First-principles data

orthorhombic Ni9FeV2 [Immm, orthorhombic] by PBEsol+DMFT => calculated band-gap energy 0.00 eV
monoclinic ZnMg3Si2O8 [Cm, monoclinic], +3% uniaxial strain along [001], other dimensions held by HSE => calculated band-gap energy 5.33 eV
MgFeF6 [R-3], +0.8% biaxial strain in the (0001) plane by r2SCAN+rVV10 => calculated band-gap energy 0.00 eV
trigonal ZnMg5Te6 [P31m, trigonal] by GW (G0W0 from r2SCAN) => calculated band-gap energy 3.75 eV
MgCdO2 [I-42d] by GGA-PBEsol => calculated band-gap energy 1.14 eV
tetragonal GaCd2KSe4 [I-4, tetragonal] by HSE => calculated band-gap energy 1.58 eV
Fe2Co3Ge [P-3m1], -1% uniaxial strain along [0001] by GGA-PBEsol => calculated band-gap energy 0.00 eV
GaInN2 [Pmn21] by HSE => calculated band-gap energy 1.40 eV; vs experiment: In0.5Ga0.5N (alloy, wurtzite, P63mc): band gap 1.75 eV (film, 295 K, optical absorption)
trigonal TiHf2SiC4 [P3m1, trigonal] by HSE => calculated band-gap energy 1.65 eV
rhombohedral BN, +2% uniaxial strain along [11-20] by HSE => calculated band-gap energy 5.26 eV; vs experiment: unstrained BN (3-layer polytype, R3m): optical gap 5.95 eV (8 K, micro-photoluminescence)
zinc-blende MnO by PBEsol+DMFT => calculated band-gap energy 2.10 eV; vs experiment: MnO (Fm-3m): band gap 3.6 eV
Rb2HfI6 [R-3] by HSE06+D3 => calculated band-gap energy 3.22 eV
orthorhombic AuCs2As [Cmcm, orthorhombic] by rSCAN => calculated band-gap energy 1.08 eV
CrAgSe4 [P2/m] by LDA => calculated band-gap energy 0.00 eV
cubic GaCuAgSc [F-43m, cubic] by BEEF-vdW => calculated band-gap energy 0.00 eV
triclinic WNiO4 [P-1, triclinic] by HISS (remark: not the ground state) => calculated band-gap energy 4.51 eV; vs experiment: WNiO4 (wolframite, P2/c): band gap 2.97 eV
tetragonal SnHgAg2S4 [I-42m, tetragonal], -1% uniaxial strain along [001] by r2SCAN+SOC => calculated band-gap energy 0.26 eV; vs experiment: unstrained SnHgAg2S4 (orthorhombic): band gap 1.45 eV (77 K)
AgCuHgGeSe4 [I-4] by HSE => calculated band-gap energy 0.40 eV
hexagonal WTa2N3 [P-62c, hexagonal] by HSE => calculated band-gap energy 0.00 eV
hexagonal CaBa7O8 [P-6m2, hexagonal] by HSE => calculated band-gap energy 3.84 eV
monoclinic Be2Ge2PBiAs2 [C2, monoclinic] by SCAN0 => calculated band-gap energy 1.50 eV
orthorhombic GaY3Se2 [Immm, orthorhombic], +2% biaxial strain in the (001) plane, other dimensions held by HSE03 => calculated band-gap energy 0.00 eV
monoclinic ZrMg2S3O [Cm, monoclinic] by HSE => calculated band-gap energy 3.07 eV
monoclinic V4Ta2CN2 [C2, monoclinic] by HSE => calculated band-gap energy 0.00 eV